First-principles data

ZrCdY2O6 (P21/c), +3% uniaxial strain along [100], other dimensions held
functional: HSE06@PBE
theoretical minimum vertical band gap: 3.236 eV

ordered Sn0.5Si0.5O2 (P21/c), at 2 GPa
functional: mBJ
theoretical minimum vertical band gap: 3.658 eV

ordered Cs0.5Rb0.5CuHfN2 (I-42m), +1.5% biaxial strain in the (001) plane
functional: HSEsol
theoretical minimum vertical band gap: 1.786 eV

tantalum pentoxide (Ta2O5) (C2/m), -0.8% uniaxial strain along [010]
functional: rev-vdW-DF2
theoretical minimum vertical band gap: 3.397 eV
expt.: unstrained Ta2O5 (Amm2): band gap = 4.0 eV (powder, diffuse reflectance)

ilmenite-type zinc metastannate
functional: WC
theoretical minimum vertical band gap: 1.508 eV
expt.: optical gap = 3.7 eV (at an unstated temperature, by optical absorption)

lutetium fluoride (LuF3) (P-3m1), -2.4% uniaxial strain along [0001]
functional: r²SCAN
theoretical minimum vertical band gap: 7.269 eV

SnTiZrSe6, isolated sheet
functional: HSE06
theoretical minimum vertical band gap: 1.304 eV

TaPb2ScO6 (Amm2), +1% uniaxial strain along [001]
functional: PBEsol0
theoretical minimum vertical band gap: 4.556 eV

ordered Mg1.5Cd0.5NI (Cmm2), +2.4% uniaxial strain along [010], other dimensions held
functional: r²SCAN
theoretical minimum vertical band gap: 1.313 eV

Ga3As2Sb (I-4m2), on the lattice of Al3As2Sb
functional: HSE03
theoretical minimum vertical band gap: 0.633 eV

aluminum oxychloride (AlOCl) (Pmmn), +2% uniaxial strain along [100]
functional: PBE+D2
theoretical minimum vertical band gap: 5.869 eV

alpha-silicon nitride (P31c), +0.8% uniaxial strain along [0001]
functional: PBEsol
theoretical minimum vertical band gap: 4.703 eV
expt.: unstrained Si3N4 (P31c): optical gap = 5.6 eV (powder, diffuse reflectance edge)

ordered AlSe0.5S0.5, isolated sheet, on the lattice of Ga2SeS
functional: HSE06
theoretical minimum vertical band gap: 3.491 eV

Zn2SeTe (R3m)
functional: PBE0@PBE
theoretical minimum vertical band gap: 2.146 eV
expt.: ZnSe0.5Te0.5 (alloy, F-43m): band gap = 2.3 eV

PbBaPI (Pmm2)
functional: HSE06
theoretical minimum vertical band gap: 1.307 eV

ordered Hf0.75Ti0.25O2 (P-4m2), at 16 GPa
functional: PBE0
theoretical minimum vertical band gap: 4.643 eV